{"formula": "Co1 I4 Tl2", "sg": "I-42m", "xc": "r2SCAN meta-GGA", "volume [Å³/atom]": 39.4}
{"formula": "BaPbF4", "sg": "P4/mmm", "xc": "r2SCAN+rVV10", "energy of formation [eV/atom]": -3.39}
{"formula": "I2 O1 V2", "sg": "I4/mmm", "xc": "r2SCAN+rVV10", "largest atomic moment [μB]": 1.95, "magnetisation [T]": 0.00, "lead of parallel spins over the best other order [meV per magnetic atom]": -347.5}
{"formula": "Fe1 H1 Mg1 O3", "sg": "P3m1", "xc": "r2SCAN+rVV10", "volume [Å³/atom]": 10.5}
{"formula": "Ag2 Ba3 Br1 O5", "sg": "P4/mmm", "xc": "r2SCAN+rVV10", "density [g/cm³]": 6.19, "cohesive energy [eV/atom]": 4.39, "states at Fermi level [per eV per atom]": 0.14}
{"formula": "ordered HgBr0.5Cl0.5", "sg": "I4mm", "xc": "HSE06 hybrid DFT", "calculated least direct gap [eV]": 3.74}
{"formula": "Er4 O9 Sr3", "sg": "R3", "xc": "r2SCAN meta-GGA", "remark": "4f moments left out", "net moment [μB/atom]": 0.00}
{"formula": "K2MoBr6", "sg": "I4/m", "xc": "r2SCAN+U", "volume [Å³/atom]": 31.9}
{"formula": "Al1 O4 V1", "sg": "P3_121", "xc": "r2SCAN meta-GGA", "volume [Å³/atom]": 15.4}
{"formula": "Bi2 Hg1 Se4", "sg": "C2/m", "xc": "r2SCAN+rVV10", "density [g/cm³]": 7.08, "cohesive energy [eV/atom]": 2.72}
{"formula": "Al2 Se3", "sg": "Cmc2_1", "xc": "HSE06 hybrid DFT", "energy of formation [eV/atom]": -0.98, "expt.": "Al2 Se3 (Cc): formation enthalpy = -1.175 eV/atom (powder, 298 K, tabulated standard enthalpy of formation)"}
{"formula": "double perovskite Ba2NiMoO6", "sg": "Fm-3m", "xc": "r2SCAN meta-GGA", "density [g/cm³]": 6.69, "energy above competing phases [meV/atom]": -24, "cohesive energy [eV/atom]": 5.66}
{"formula": "C1 Ca1 O3", "sg": "C2/c", "xc": "r2SCAN meta-GGA", "density [g/cm³]": 2.68, "cohesive energy [eV/atom]": 6.06, "expt.": "C1 Ca1 O3 (R-3c): density = 2.7102 g/cm³ (293 K, given as specific gravity), cohesive energy = 2849.3 kJ/mol (298 K, enthalpy of atomisation at 298.15 K)"}
{"formula": "CsCo2O4", "sg": "I-4", "xc": "HSE06 hybrid DFT", "calculated least direct gap [eV]": 2.92, "density [g/cm³]": 3.86, "energy above competing phases [meV/atom]": 93}
{"formula": "KMgCl3", "sg": "Pnma", "xc": "DD-r2SCANH", "calculated band gap [eV]": 8.35}
{"formula": "Mn1 O2 Rb1", "sg": "C2/c", "xc": "r2SCAN+U", "volume [Å³/atom]": 21.6}
{"formula": "Mg1 Mn1 Se2", "sg": "P222_1", "xc": "r2SCAN meta-GGA", "energy of formation [eV/atom]": -1.17}
{"formula": "LiPd2Zn", "sg": "Fm-3m", "case": "no spin", "xc": "r2SCAN meta-GGA", "energy of formation [eV/atom]": -0.59}
{"formula": "MnSbClF4", "sg": "P-1", "xc": "r2SCAN+rVV10", "energy of formation [eV/atom]": -2.38}
{"formula": "Cl3 K1 V1", "sg": "P6_3/mmc", "xc": "PBE+U", "volume [Å³/atom]": 26.7}
{"formula": "F7 K1 W1", "sg": "Fmm2", "xc": "r2SCAN meta-GGA", "density [g/cm³]": 3.31, "cohesive energy [eV/atom]": 4.63}
{"formula": "I3 O1 P1", "sg": "Pnma", "xc": "r2SCAN+D4", "calculated least direct gap [eV]": 1.93}
{"formula": "Co1 F6 K2 Zn1", "sg": "P4/mmm", "xc": "r2SCAN+U", "net moment [μB/atom]": 0.00}
{"formula": "Au2 Y1", "sg": "I4/mmm", "xc": "r2SCAN meta-GGA", "bulk modulus [GPa]": 108}